the Au-Al-Ga compound Au4Al5Ga3 in P-42m was studied in r²SCAN+SOC, where its density of electronic states g(E) within roughly 0.4 eV on either side of the Fermi level equals 0.329 states/eV per atom.
Within LDA, wurtzite MgTe in P63mc (+2.4% biaxial strain in the (11-20) plane) is found to have a ⟨σ∥⟩ (tension positive) of 1.290 GPa.
lanthanum tungsten sulfide (La2WS6) in R-3 (P = 1.5 GPa) was studied in GGA-PBE, where its lattice parameter along the a axis equals 6.792 Å, its c equals 14.74 Å, its volumetric mass density equals 5.531 g/cm3, its average nearest-neighbor distance equals 2.486 Å, its minimum distance from La to its nearest neighbors equals 2.846 Å and its distance from La to its farthest first-shell neighbor equals 3.248 Å.
hafnium zirconium selenide (HfZr3Se8) in P-43m was studied in r²SCAN, where its volumetric mass density equals 6.271 g/cm3, its average nearest-neighbor distance equals 2.668 Å, its lattice parameter along the a axis equals 6.596 Å and its ⟨d⟩ from the Se site to its 10 NNs equals 3.161 Å.
Within r²SCAN, the W-Mo compound WMo in Ama2 (uniaxial strain ∥ [010]: -1.2%) is found to have a V/N of 16 Å³/atom.
Within MACE-MPA-0 (machine-learned potential), PdNiSi2 in Pmn21 is found to have a bulk modulus K of 159 GPa.
Li2NiO2 in Immm was studied in PET-OMat-S (machine-learned potential), where its V/N equals 10 Å³/atom. As measured, it has a volume of 9.39 Å³/atom (diffraction).
barium hafnium titanium oxide (Ba3HfTi2O9) in Pmm2 (under biaxial strain of +0.8% in the (001) plane) was studied in r²SCAN, where its V/N equals 14 Å³/atom.
Within GGA-PBEsol, the Rb-K-Au compound RbKAu2 in Fm-3m (P = 3 GPa) is found to have a V/N of 27 Å³/atom.
W3MoSe8 in Pmm2 (+1.5% biaxial strain in the (010) plane) was studied in vdW-DF, where its directional harmonic mean hole mass ⟨1/mh*⟩⁻¹ equals 0.756 m₀.
Within PBE+D3(BJ), InGa3S4 in P3m1 is found to have an electron effective mass of 0.18 m₀.
SiSn in P63mc (at 2 GPa) was studied in HSEsol, where its calculated energy band gap equals 0.8 eV.
C5 Ge1 Si5 Sn1 in P3m1 (under biaxial strain of -1.2% in the (0001) plane) was studied in rev-vdW-DF2, where its density of electronic states g(E) within roughly 0.4 eV on either side of the Fermi level equals 0.149 states/eV per atom, its elastic strain energy equals 5.440 meV/atom and its ⟨σ∥⟩ (tension positive) equals -5.626 GPa.
Within GGA-PBEsol, the Pb-Cd compound Pb2Cd in I4/mmm (lattice parameters set to Pb2In values) is found to have an avg. Fermi velocity vF of 10.59 10⁵ m/s.
Within HSE06@PBE, rock-salt KCl (P = 2 GPa) is found to have a calculated energy band gap of 6.8 eV. Experiment gives KCl (rocksalt, Fm-3m) at ambient pressure a band gap of 8.4 eV.
Within HSE06@PBE, yttrium aluminum oxide (YAlO3) in R-3c is found to have a calculated energy band gap of 7.1 eV.